compound	symmetry	measured	theory	cell volume per atom [Å3/atom]
Ti3ON	R3c, rhombohedral	-	r²SCAN+rVV10	11.0
Mg3SeS2	Cmcm, orthorhombic	-	r²SCAN+rVV10	18.5
CsCu7	C2/m	-	r²SCAN+rVV10	23.5
orthorhombic CaZrO3	-	volume = 12.87 Å³/atom (diffraction)	r2SCAN	12.9